MACE-MPA-0 (machine-learned potential) predicts that tetragonal VFe<sub>2</sub>Rh (I4/mmm) has a mean atomic volume of 13 Å^3/atom.
PET-OMAD-S (machine-learned potential) predicts that tetragonal ZnTi (P4/nmm) has a heat of formation of -0.2 eV per atom.
HSE06+D3(BJ) predicts that hexagonal SiP (P6<sub>3</sub>/mmc) has a computed bandgap of 0.0 eV. In the lab, SiP (Cmc21) shows a band gap of 1.71 eV.
HSE06 predicts that half-Heusler TaRhSn has a mean atomic volume of 19 Å^3/atom.
WC predicts that Ti2MoRu (Fm-3m) has an elastic modulus C<sub>44</sub> of 58.45 GPa, a ν<sub>H</sub> of 0.341, a longitudinal wave velocity of the polycrystalline aggregate of 6.123 km s⁻¹, an aggregate shear-wave velocity V<sub>S</sub> of 3.006 km s⁻¹ and a Θ<sub>D</sub> (elastic) of 409.2 K.
r2SCAN+rVV10 predicts that D022 VNi3 (I4/mmm) (+1.12% shear strain between [100] and [001]) has an average DOS within approximately ±0.2 eV of the Fermi level of 0.608 states/eV per atom, an avg. Fermi velocity v<sub>F</sub> of 2.935 10⁵ m/s, an energy relative to the unstrained structure of 0.660 meV/atom and a shear stress component of 1.755 GPa.
GGA-PBEsol gives MnOsAl (P4/nmm) (remark: without LO-TO splitting) a highest-frequency Γ mode without LO–TO splitting of 384 cm^-1.
GGA-PBEsol gives orthorhombic BaCa<sub>2</sub>O<sub>3</sub> (Immm) a lowest zone-center optical phonon frequency (negative if imaginary) of -145.1 cm^-1, an orientationally averaged electronic relative permittivity ε<sub>r</sub>,∞ of 4.026 and a direction-averaged n(0) of 2.006.